DFT results

ordered Hf0.25Zr0.75S2 in #121
functional: HSEsol
calculated smallest direct gap: 1.891 eV

HfTa3 in #187
functional: GGA-PBEsol
formation energy: 0.30 eV/atom

TiCoNi2Al2 in #38, at 12 GPa
functional: EAM (force field)
volume: 12.5 Å³/atom

ordered Ge0.5Si0.5O2 in #5, (001) biaxial strain, ε = +0.8%
functional: GGA-PBEsol
volume: 15.9 Å³/atom

Zr4C3N in #166
functional: MACE-MPA-0 (machine-learned potential)
volume: 12.9 Å³/atom

ReO3-type tungsten trioxide, under uniaxial strain of -0.5% in the [110] direction
functional: GGA-PBE
energy relative to the unstrained cell: 0.254 meV/atom
uniaxial stress, positive in tension: -1.176 GPa

Ba2SbNbO6 in #38
functional: GGA-PBE
hole mass (harmonic mean over directions): 0.460 m_e

Th2Sn3Bi3 in #166, under uniaxial strain of +3% in the [0001] direction
functional: LDA
calculated band gap: 0.00 eV

antifluorite magnesium plumbide
functional: GGA-PBEsol
density: 5.330 g/cm³
mean distance to the nearest neighbour: 2.958 Å
lattice constant a: 6.831 Å
mean distance from the Pb site to its 8 nearest neighbours: 2.958 Å
measured: density = 5.1 g/cm³ (antifluorite), a = 6.799 Å (antifluorite)

TiTa in R-3m
functional: WC
remark: doubtful: it includes the strain energy of another functional's geometry
energy relative to the P-6m2 structure: -4.89 meV/atom

B1 lanthanum arsenide, (001) biaxial strain, ε = +3%
functional: GGA-PBE
lowest optical phonon at the zone centre (negative if imaginary): 88.19 cm⁻¹

IrPt3Si4 in #6
functional: GGA-PBEsol
density of states within about 0.2 eV of the Fermi level: 0.238 states/eV per atom

ordered SnS1.6Se0.4 in #164, P-3m1 site ordering, fraction of unlike pairs = 20%
functional: HSE06@PBE
calculated band gap: 1.46 eV
measured: SnS1.6Se0.4 (alloy, P-3m1): band gap = 1.9 eV (300 K, piezoreflectance)

BaSrZrHfO6 in #47
functional: LDA
calculated smallest direct gap: 3.475 eV

RhCu2Al6 in #10
functional: PET-OMAD-S (machine-learned potential)
bulk modulus: 106 GPa

ordered Sn0.375Si0.125Ge0.5 in #156, (11-20) biaxial strain, ε = -3.6%
functional: GGA-PBEsol
lattice constant a: 4.132 Å
lattice constant c: 13.35 Å
density: 5.503 g/cm³
mean distance to the nearest neighbour: 2.481 Å
shortest distance from Sn to its first shell of neighbours: 2.569 Å
longest distance from Sn to its first shell of neighbours: 2.760 Å

IrAuAg2 in Pmm2
functional: optB88-vdW
volume: 16.8 Å³/atom

ordered In0.5Sc0.5N in #156, ε_biax = +2% in the (0001) plane, all other strains zero
functional: GW (G0W0@PBE)
calculated smallest direct gap: 1.941 eV

La2FeAlO6 in #225, at 12 GPa
functional: PBE+U
magnetic moment: 0.50 μB/atom

Sr5Rh10Co4Si10 in #69
functional: GGA-PBE
lattice constant a: 5.675 Å
lattice constant b: 10.00 Å
lattice constant c: 34.07 Å

BeSiCO in #25
functional: MACE-MPA-0 (machine-learned potential)
volume: 9.3 Å³/atom

TiHfCN in R3m, +2.25% shear strain between [1-100] and [0001]
functional: PET-OMAD-S (machine-learned potential)
energy relative to the unstrained cell: 3.341 meV/atom
shear stress: 4.422 GPa

hcp Mg in P63/mmc, -0.8% biaxial strain in the (11-20) plane
functional: GGA-PBEsol
remark: without LO-TO splitting
highest zone-center phonon: 261 cm-1
measured: unstrained Mg (hcp, P63/mmc): highest zone-centre phonon = 7.23 THz (290 K, Γ3+ mode, from force-constant fit to measured phonon data)

rutile-type tantalum dioxide
functional: GGA-PBE
density of states within about 0.2 eV of the Fermi level: 0.398 states/eV per atom

La2PbSnSe6 in I4/m
functional: GGA-PBE
remark: doubtful: the gap is so narrow that the bands may be crossed or inverted
calculated band gap: 0.05 eV

HfSnSeS3, two-dimensional structure, -0.8% in-plane uniaxial strain perpendicular to the shortest lattice vector
functional: revPBE
electron affinity: 6.03 eV

Sb2Te3, sheet
functional: HSE
calculated band gap: 1.00 eV

CuPt-ordered In0.5Ga0.5As, (0001) biaxial strain, ε = -1%
functional: GGA-PBEsol
remark: without LO-TO splitting
highest zone-center phonon: 248 cm-1

BaLaBi2Sb2 in #8
functional: GGA-PBE
density: 7.203 g/cm³
mean distance to the nearest neighbour: 3.201 Å
lattice constant a: 10.40 Å
lattice constant b: 4.350 Å
lattice constant c: 9.889 Å
β of the conventional cell: 104.9 °

Li4Ti2SiGeO10 in P-4m2, +2.4% biaxial strain in the (001) plane
functional: GGA-PBEsol
strain normal to the (001) plane: -3.868 %

Be2SbI in #156
functional: PBE+D3(BJ)
shear modulus (Hill average): 21.43 GPa
Young's modulus (Hill average): 51.27 GPa
elastic constant C11: 97.37 GPa
elastic constant C12: 39.68 GPa
elastic constant C13: -0.11 GPa

Mg2CoRhNi4C2 in #139
functional: PET-OMat-S (machine-learned potential)
formation energy: -0.18 eV/atom